HSE12+SOC predicts that Hf$_{2}$TaNb$_{3}$N$_{6}$ (R32, no. 155) has a density of states within about 0.4 eV of the Fermi level of 0.232 states/eV per atom.
DFT (PBEsol) predicts that Ga$_{4}$AlPN$_{3}$Sb (Cm, no. 8) (remark: doubtful) has a density of states within about 0.4 eV of the Fermi level of 0.115 states/eV per atom.
WC predicts that Ga$_{2}$Sb (P6$_{3}$/mmc, no. 194) has a density of states within about 0.4 eV of the Fermi level of 0.367 states/eV per atom.
HSEsol+SOC predicts that Sn3BiSbSe6 (P312) has a density of states within about 0.4 eV of the Fermi level of 0.132 states/eV per atom.
HSE06 hybrid DFT predicts that InNiO$_{2}$ (C2/m, no. 12) (remark: doubtful: this method may have relaxed the cell to another structure than the given one) has a density of states within about 0.4 eV of the Fermi level of 0.068 states/eV per atom and a spin polarisation near the Fermi level of 71.00 %.
DFT (PBEsol) predicts that Ba$_{3}$GaO$_{5}$ (I4/mcm, no. 140) has a density of states within about 0.4 eV of the Fermi level of 1.027 states/eV per atom, a shear modulus (Hill average) of 33.37 GPa, a Young's modulus (Hill average) of 87.36 GPa, an elastic constant C11 of 111.8 GPa, an elastic constant C12 of 49.10 GPa and an elastic constant C13 of 59.09 GPa.
DFT (PBEsol) gives AuSn (I4/mmm, no. 139) a density of states within about 0.4 eV of the Fermi level of 0.455 states/eV per atom.
HSE06 hybrid DFT gives BaTiRhP2 (F222) a density of states within about 0.4 eV of the Fermi level of 0.313 states/eV per atom.
DFT-LDA predicts that VCo$_{2}$Ga (Fm$\bar{3}$m, no. 225) has a density of states within about 0.4 eV of the Fermi level of 0.957 states/eV per atom, a spin polarisation near the Fermi level of 22.54 % and a largest spin moment on one atom of 0.838 μB.
DFT (PBEsol) gives Mg$_{2}$HfTiAg$_{8}$ (Immm, no. 71) a density of states within about 0.4 eV of the Fermi level of 0.424 states/eV per atom, a shear modulus (Hill average) of 30.92 GPa, a Young's modulus (Hill average) of 84.95 GPa, a highest zone-centre vibration of the computed cell of 249.2 cm⁻¹, an energy of mixing from MgTiAg4 and MgHfAg4 in the Cmmm structure of 0.910 meV/atom and a Poisson's ratio (Hill average) of 0.374.
r2SCAN meta-GGA predicts that Ta$_{4}$Nb$_{4}$NiPd$_{3}$ (I4mm, no. 107) (pressure: 6 GPa) has a density of states within about 0.4 eV of the Fermi level of 0.729 states/eV per atom.
DFT-LDA predicts that TiNiSi (Pnma, no. 62) (in the TiPtSi lattice) has a density of states within about 0.4 eV of the Fermi level of 0.641 states/eV per atom.
r2SCAN meta-GGA gives Y$_{6}$InAgZn$_{4}$ (I4/mmm, no. 139) a density of states within about 0.4 eV of the Fermi level of 0.729 states/eV per atom.
BLYP predicts that HfNb$_{3}$AuIn (P1, no. 1) has a density of states within about 0.4 eV of the Fermi level of 0.792 states/eV per atom.
DFT (PBEsol) gives Zr$_{4}$Zn$_{3}$AgIn$_{4}$ (Imm2, no. 44) a density of states within about 0.4 eV of the Fermi level of 0.475 states/eV per atom and a highest zone-centre vibration of the computed cell of 223.1 cm⁻¹.
BLYP gives Ti$_{4}$TaV$_{3}$Mn$_{2}$ (Amm2, no. 38) a density of states within about 0.4 eV of the Fermi level of 1.480 states/eV per atom.
optB88-vdW predicts that Nb$_{3}$CuAu$_{2}$Zn$_{6}$ (Cmmm, no. 65) (under uniaxial strain of -2.4% in the [010] direction) has a density of states within about 0.4 eV of the Fermi level of 0.414 states/eV per atom.
DFT (PBEsol) gives WNiPt3 (Cm) a density of states within about 0.4 eV of the Fermi level of 0.905 states/eV per atom, a shear modulus (Hill average) of 118.6 GPa, a Young's modulus (Hill average) of 313.9 GPa, a highest zone-centre vibration of the computed cell of 209.1 cm⁻¹, an energy of mixing from WNi4 and WPt4 in the I4/m structure of -25.33 meV/atom and a Poisson's ratio (Hill average) of 0.323.
DFT (PBEsol) predicts that ScZn$_{2}$ (Imma, no. 74) (in the TmZn$_{2}$ lattice) has a density of states within about 0.4 eV of the Fermi level of 0.752 states/eV per atom and a highest zone-centre vibration of the computed cell of 196.1 cm⁻¹.
DFT (PBEsol) gives La$_{6}$Zr$_{3}$O$_{2}$ (I4/mmm, no. 139) a density of states within about 0.4 eV of the Fermi level of 1.230 states/eV per atom.
r2SCAN meta-GGA predicts that Y$_{3}$Sb$_{2}$Se (C2/m, no. 12) has a density of states within about 0.4 eV of the Fermi level of 0.311 states/eV per atom.
r2SCAN meta-GGA gives VAu$_{4}$ (C2/m, no. 12) a density of states within about 0.4 eV of the Fermi level of 0.450 states/eV per atom and a largest spin moment on one atom of 2.444 μB. In experiments on VAu4 (I4/m), the ordered moment is 1 μB (for V, pulsed-field magnetization).
optPBE-vdW predicts that Ba$_{2}$MgInAu$_{4}$Zn$_{4}$ (C2/m, no. 12) has a density of states within about 0.4 eV of the Fermi level of 0.449 states/eV per atom.
HSE06 hybrid DFT predicts that CaMgInZn$_{3}$ (I4/mmm, no. 139) (remark: doubtful) has a density of states within about 0.4 eV of the Fermi level of 0.270 states/eV per atom.
r2SCAN+SOC gives HgBiAs (P3m1, no. 156) a density of states within about 0.4 eV of the Fermi level of 0.298 states/eV per atom.
optB88-vdW predicts that Fe$_{4}$GaZn (P$\bar{1}$, no. 2) has a density of states within about 0.4 eV of the Fermi level of 0.528 states/eV per atom, a spin polarisation near the Fermi level of 0.77 % and a largest spin moment on one atom of 2.250 μB.
r2SCAN+rVV10 predicts that Cu$_{3}$Rh (Immm, no. 71) has a density of states within about 0.4 eV of the Fermi level of 0.790 states/eV per atom.
TPSS gives ZrIr2Pt (Cmmm) a density of states within about 0.4 eV of the Fermi level of 0.523 states/eV per atom.
r2SCAN-L predicts that ZrMoN$_{2}$ (P312, no. 149) (in the TiMoN$_{2}$ lattice) has a density of states within about 0.4 eV of the Fermi level of 0.292 states/eV per atom.
optB88-vdW predicts that HfCu$_{3}$Se$_{2}$S$_{2}$ (Cmm2, no. 35) has a density of states within about 0.4 eV of the Fermi level of 0.689 states/eV per atom.
DFT (PBEsol) gives Ti4Ta4SiGe3 (Amm2) (+2.4% biaxial strain in the (100) plane) a density of states within about 0.4 eV of the Fermi level of 0.629 states/eV per atom, an energy relative to the unstrained cell of 21.69 meV/atom and a mean in-plane stress, positive in tension of 8.334 GPa.
r2SCAN meta-GGA predicts that RuZn$_{2}$Pd (Cmmm, no. 65) has a density of states within about 0.4 eV of the Fermi level of 0.788 states/eV per atom and a highest zone-centre vibration of the computed cell of 237.7 cm⁻¹.